First-principles data

We ran PBE+D3 on delta-HAlO₂ [Pmn2₁, orthorhombic] (P = 5 GPa) and found that its calculated VBM–CBM gap is 6.33 eV.
When SnZnO₂ [I4mm, tetragonal] is calculated with DFT-PBEsol, the calculated VBM–CBM gap is 1.12 eV.
When PbSnSeTe [P4/mmm, tetragonal] is calculated with DFT (LDA), the calculated VBM–CBM gap is 0.00 eV.
We ran DFT-HSE06 on GeSiO₄ [Cmmm, orthorhombic] and found that its calculated VBM–CBM gap is 5.09 eV.
We ran DFT-r2SCAN on TiPbO₂Te [I4mm, tetragonal] and found that its calculated VBM–CBM gap is 0.00 eV.
When Cd₇Pd [Pmm2, orthorhombic] is calculated with DFT-PBEsol, the calculated VBM–CBM gap is 0.00 eV.
We ran GW (G₀W₀@PBEsol) on MoWS₄ [Pm, monoclinic] ((001)-plane biaxial strain: +0.75%) and found that its calculated VBM–CBM gap is 1.19 eV. Experiment gives unstrained MoWS4 (alloy, P63/mmc) a band gap of 1.4 eV (photoluminescence at ambient conditions).
When Li2MnCoAs2 [P-4m2] (-1.2% biaxial strain in the (001) plane) is calculated with revTPSS (remark: doubtful), the calculated VBM–CBM gap is 0.00 eV.
When PtIrMoW [Pmm2, orthorhombic] (under uniaxial strain of -1% in the [001] direction) is calculated with DFT-r2SCAN, the calculated VBM–CBM gap is 0.00 eV.
When YScIn2N4 [Pmm2] is calculated with DFT-HSE06, the calculated VBM–CBM gap is 2.35 eV.
We ran DFT-PBE on Si₃Ge₅ [Cm, monoclinic] and found that its calculated VBM–CBM gap is 0.18 eV.
When MoHfAg₂F₁₂ [Cmmm, orthorhombic] (under uniaxial strain of +2% in the [010] direction) is calculated with rev-vdW-DF2 (remark: doubtful: the gap is so narrow that the bands may be crossed or inverted), the calculated VBM–CBM gap is 0.05 eV.
When NiRuGeSi [P4mm, tetragonal] (in the RuPtGeSi lattice) is calculated with revTPSS, the calculated VBM–CBM gap is 0.00 eV.
We ran HSEsol on SnSi₃ [P3m1, trigonal] and found that its calculated VBM–CBM gap is 0.42 eV.
We ran DFT-PBEsol on InCuCs₂Cl₆ [Fm-3m, cubic] and found that its calculated VBM–CBM gap is 0.00 eV.
When Zn₂SSe [R3m, rhombohedral] is calculated with GLLB-SC, the calculated VBM–CBM gap is 2.44 eV.
When AlGa₂In₃N₆ [P3m1, trigonal] (under uniaxial strain of -0.5% in the [0001] direction) is calculated with DFT-r2SCAN, the calculated VBM–CBM gap is 0.45 eV.
We ran DFT-PBEsol on MnV₃NbTa [R3m, rhombohedral] ((0001)-plane biaxial strain: -1%) and found that its calculated VBM–CBM gap is 0.00 eV.
When SnGe₃Se₄ [Pm, monoclinic] is calculated with DFT (LDA), the calculated VBM–CBM gap is 0.53 eV.
When rock-salt silver monoiodide ((001)-plane biaxial strain: +1.6%) is calculated with HSE06@PBE, the calculated VBM–CBM gap is 1.39 eV. In experiments on unstrained AgI (phase not stated), the band gap is 2.8 eV (298 K).
We ran DFT-PBE on diniobium pentoxide [I4/mmm, tetragonal] (P = 2 GPa) and found that its calculated VBM–CBM gap is 0.94 eV. Measurements on Nb2O5 (phase not stated) at ambient pressure find a band gap of 3.4 eV (approximate).
When VSSe [P-3m1] is calculated with vdW-DF-cx, the calculated VBM–CBM gap is 0.00 eV.
We ran GFN1-xTB (tight binding) on Si5Ge3 [P-43m] (-2.25% uniaxial strain along [110]) (remark: doubtful: the gap is so narrow that the bands may be crossed or inverted) and found that its calculated VBM–CBM gap is 0.09 eV.
When paraelectric lithium metaniobate is calculated with DFT (LDA), the calculated VBM–CBM gap is 2.62 eV. In experiments on LiNbO3 (phase not stated), the band gap is 4.19 eV (6 K, indirect, optical absorption).
When Cd2SSe [Cm] (+4.5% shear strain between [100] and [010]) is calculated with DFT (LDA), the calculated VBM–CBM gap is 0.53 eV.
When ReMo₂TiTe₈ [P-6m2, hexagonal] (P = 2 GPa) is calculated with DFT (LDA), the calculated VBM–CBM gap is 0.00 eV.
When ZnCdP₂S₆ [C2, monoclinic] ((001) in-plane biaxial strain of +2%, no out-of-plane cell relaxation) is calculated with PBE+D3(BJ), the calculated VBM–CBM gap is 1.79 eV.
We ran DFT-PBEsol on Zn₄Mn₃Mo [P4/mmm, tetragonal] and found that its calculated VBM–CBM gap is 0.00 eV.
We ran GLLB-SC on LiNaB₂O₄ [I-4, tetragonal] (P = 3 GPa) and found that its calculated VBM–CBM gap is 11.08 eV.
We ran DFT-r2SCAN on Pt2Si [I4/mmm] (+0.5% biaxial strain in the (001) plane) and found that its calculated VBM–CBM gap is 0.00 eV.
When Sc₂InN₃ [P-3m1, trigonal] is calculated with DFT-PBE, the calculated VBM–CBM gap is 1.06 eV.
When hafnium titanate [Pmmm, orthorhombic] is calculated with DFT-HSE06, the calculated VBM–CBM gap is 3.35 eV. As measured, HfTiO4 (orthorhombic, Pbcn) has an optical gap of 3.42 eV (nanostructure, nanocrystalline sputtered film, allowed indirect transition, optical transmission).